Computed values

r²SCAN+rVV10+SOC run on Pd6PTe2 (space group I4mm, tetragonal) finished: volume = 18.0 A^3/atom
PBEsol run on SiCP2 (space group P2/m, monoclinic) finished: electronic density of states near the Fermi level (within about 0.4 eV) = 0.208 states/eV per atom, total-energy difference E − E(ordered Pmn21) = -32.25 meV per atom
r2SCAN run on SrPt2B2 (space group Fddd) finished: electronic density of states near the Fermi level (within about 0.2 eV) = 0.409 states/eV per atom
MS-B86bl run on CuHf3 (space group P4/mmm, tetragonal) finished: volume = 19.2 A^3/atom
r2SCAN run on AlB2-type TaB2 (space group P6/mmm, hexagonal), -1.5% biaxial strain in the (10-10) plane finished: volume = 9.0 A^3/atom; vs observed: unstrained TaB2 (P6/mmm): volume = 8.93 Å³/atom (diffraction)
PET-OMat-S (machine-learned potential) run on Pt4Ir3Mo (space group I4/mmm, tetragonal) finished: c44 = 157.8 GPa, Poisson's ratio νH in the Hill approximation = 0.315, aggregate compressional wave velocity VP = 4.684 km s⁻¹, polycrystalline transverse sound velocity = 2.436 km s⁻¹, θD^el = 328.0 K
PBEsol+DMFT run on rutile VO2, +1.12% shear strain between [110] and [001] finished: largest long-lived d-shell local moment in the paramagnetic state = 0.659 μB, largest instantaneous d-electron local moment = 1.577 μB, quasiparticle mass renormalization = 2.023
r2SCAN run on Pb2MgCaP4 (space group Ama2, orthorhombic) finished: electronic density of states near the Fermi level (within about 0.4 eV) = 0.240 states/eV per atom, total-energy difference E − E(ordered I-4) = 56.71 meV per atom